First-principles data

With LDA, we obtain for stannous chloride [Fm-3m] a formation energy per atom of -1.16 eV per atom. Measurements on SnCl2 (phase not stated) find a formation enthalpy of -325.1 kJ/mol (298 K, marked uncertain).
With HSE06, we obtain for CuAu-ordered copper indium sulfide [P-4m2] a mean atomic volume of 21.5 Å3/atom. In experiments on CuInS2 (I-42d), the volume is 21.04 Å³/atom (diffraction).
Calculations on SiSe2 [I4/mcm] with PBEsol+D3(BJ)+SOC yield an effective mass of electrons of 0.80 mₑ.
With r2SCAN, we obtain for Co3Ni5 [P4/mmm] a D(E) averaged from about 0.2 eV below to about 0.2 eV above EF of 0.789 states/eV per atom, a spin polarization near the Fermi level of -63.05 %, a highest spin magnetic moment among all atomic sites of 1.972 Bohr magnetons and an orbital magnetic moment μL of the most magnetic species of 0.063 Bohr magnetons.
With vdW-DF2, we obtain for VCr2InB4 [Pmmm] a D(E) averaged from about 0.2 eV below to about 0.2 eV above EF of 0.535 states/eV per atom.
With MACE-MPA-0 (machine-learned potential), we obtain for LaInOSe2 [P4/nmm] a mean atomic volume of 23.2 Å3/atom.
With HSE06+D3, we obtain for C6H4S4 [P-1] (under 1.5 GPa) a computed bandgap of 2.53 eV.
With r2SCAN, we obtain for Co4Fe3Ni [P-4m2] (remark: doubtful: it includes the strain energy of another functional's geometry) a formation energy per atom of -0.03 eV per atom.
Calculations on YPd2Tl3 [P6/mmm] with rev-vdW-DF2 yield a formation energy per atom of -0.09 eV per atom.
Calculations on Ta2SnO6 [C2/c] (-4.5% biaxial strain in the (010) plane) with HSE06 yield a longest O–neighbour distance in the first coordination sphere of 2.123 Å and a strain component in the direction normal to (010) of 3.785 %.
With r2SCAN, we obtain for Li3Nb2S11 [C2/c] a computed minimum direct band gap of 1.365 eV.
Calculations on YCuCoGe2 [I-4m2] with MGGAC yield a D(E) averaged from about 0.2 eV below to about 0.2 eV above EF of 0.273 states/eV per atom, a spin polarization near the Fermi level of 1.15 % and a highest spin magnetic moment among all atomic sites of 1.640 Bohr magnetons.
Calculations on Ag2InSbSe4 [Aem2] with PBEsol yield an effective mass of electrons of 0.36 mₑ.
With EAM (force field), we obtain for Co3Pt2PdNi2 [Pmmm] a GH of 58.01 GPa, a Young's modulus E in the Hill approximation of 158.9 GPa, a polycrystalline Poisson's ratio ν (Hill average) of 0.369, a polycrystalline P-wave velocity of 4.579 km s⁻¹, a polycrystalline shear wave velocity of 2.085 km s⁻¹ and an elastic Debye temperature θD of 303.1 K.
Calculations on Dy2BiO2 [I4/mmm] (at 5 GPa) with PBEsol yield a mean atomic volume of 18.4 Å3/atom.
With rev-vdW-DF2, we obtain for TiMo2VTe8 [Pmm2] a magnetic moment per atom of 0.04 μB per atom.
Calculations on C12H20CoN2O12 [C2/m] (under 1 GPa) with r2SCAN+rVV10 yield a highest spin magnetic moment among all atomic sites of 2.673 Bohr magnetons.
Calculations on PdAuIn4 [P4/mmm] with LDA yield a D(E) averaged from about 0.2 eV below to about 0.2 eV above EF of 0.348 states/eV per atom.
Calculations on V4WC4O [R-3m] with PBEsol yield a K0 of 306 GPa.
With r2SCAN, we obtain for Mo5Cu [C2/m] a lattice parameter a of 9.131 Å, a lattice parameter b of 2.592 Å, a c lattice constant of 8.807 Å, a calculated density of 9.871 g/cm³, a mean nearest-neighbour distance of 2.592 Å and a conventional unit cell angle β of 118.7 degrees.
With PBEsol, we obtain for ZnAuSb [P63mc] (biaxial ε∥ = -1.5%, (0001) plane) (remark: doubtful) a ΔE vs. the undeformed cell of 1.779 meV/atom.
Calculations on WSnS4 [Cm] (on the lattice of WSnSe4) with HSE06 yield a computed bandgap of 0.00 eV.
Calculations on Co3CuAg4 [P3m1] with r2SCAN+rVV10 yield a mean atomic volume of 14.1 Å3/atom.
With LDA, we obtain for BaAl2HfO6 [R32] a computed minimum direct band gap of 3.241 eV.